Computed values

With PBEsol, we obtain for CoPd3Ni2 (C2/m) a mean density of states in a window of roughly ±0.2 eV centred on E_F of 1.257 states/eV per atom, a spin polarisation of the electronic states near the Fermi level of -75.31 % and a highest spin moment of any atom of 1.917 Bohr magnetons.
Calculations on Co3NiSi4 (R3) with LDA yield a mean density of states in a window of roughly ±0.2 eV centred on E_F of 0.387 states/eV per atom.
Calculations on AgMo (#65) (+1.2% (010) biaxial strain) with LAK yield a mean density of states in a window of roughly ±0.2 eV centred on E_F of 0.718 states/eV per atom and an average Fermi velocity of 5.537 10⁵ m/s.
With PBE, we obtain for BaO2 (#141) a mean density of states in a window of roughly ±0.2 eV centred on E_F of 1.822 states/eV per atom and a total-energy difference E − E_I4/mmm of 909.7 meV atom⁻¹.
Calculations on SbTaBi2F2 (#187) with PBE+D3(BJ) yield a mean density of states in a window of roughly ±0.2 eV centred on E_F of 0.370 states/eV per atom.
In experiments on unstrained NiFe (alloy, Fm-3m), the ordered moment is 2.6 μB (for Fe, neutron diffuse scattering). Calculations on L10 NiFe (P4/mmm) (+1.5% uniaxial strain along [100]) with LDA yield a mean density of states in a window of roughly ±0.2 eV centred on E_F of 0.724 states/eV per atom, an average Fermi velocity of 4.042 10⁵ m/s, a spin polarisation of the electronic states near the Fermi level of -10.01 %, a highest spin moment of any atom of 2.373 Bohr magnetons, a strain energy per atom of 2.193 meV atom⁻¹ and a tension-positive uniaxial stress of 4.723 GPa.
Calculations on V4CN3 (Cmmm) with BLYP yield a mean density of states in a window of roughly ±0.2 eV centred on E_F of 0.753 states/eV per atom.
Calculations on ordered CdSe0.5Te0.5 (#166) with LDA yield a mean density of states in a window of roughly ±0.2 eV centred on E_F of 0.350 states/eV per atom and an average Fermi velocity of 4.718 10⁵ m/s.